Simulation summary

Compound, Symmetry, Case, Functional, Remark, Result, experimental value
intermetallic Sc₄CuGa₃, R3̄m, -, r²SCAN, -, magnetic moment 0.00 μB per atom, -
LuBi₂O₄I, P4/mmm, -, r²SCAN, -, shear modulus 43 GPa; Young's modulus 108 GPa, -
ordered Hg₀.₂₅Zn₀.₇₅Se, Pmn2₁, N_Se center, a hydrogen-like model (on r2SCAN+rVV10's band mass), a hydrogen-like estimate, "defect's acceptor level, above the valence-band top 0.06 eV; defect's deepest level, from the nearer band edge 0.06 eV", -
Al2BiP, P-4m2, -, r²SCAN, -, formation energy -0.26 eV per atom, -
K2MgSiO4, Pca21, (100) surface, r²SCAN, -, surface energy 0.95 J/m², -
AgHg2AlS4, I-42m, -, r²SCAN, -, electronic permittivity by r2SCAN 6.97, -
aluminum tantalum oxide AlTaO₄, P2/c, -, r2SCAN+rVV10, -, formation energy -3.26 eV per atom, -
silver cadmium gallium telluride AgCdGaTe₃, Cm, "neutral V_Ag center, Ag-rich", r2SCAN+rVV10, -, formation energy 0.20 eV, -
Hf3Sn, P63/mmc, (0001) surface, r2SCAN+rVV10, -, work function 4.31 eV, -
lithium cerium germanide Li₄Ce₃Ge₄, Immm, -, r2SCAN+rVV10, -, density 5.52 g/cm³; energy above competing phases -15 meV/atom; cohesive energy 3.95 eV/atom; states at Fermi level 0.59 per eV per atom, -
strontium chromium oxide Sr₄Cr₃O₉, P3, -, r²SCAN, -, volume 13.0 Å³ per atom, volume 13.14 Å³/atom (diffraction)
zirconium indium nitride Zr₂InN, R3̄m, -, r²SCAN, -, magnetic moment 0.00 μB per atom, -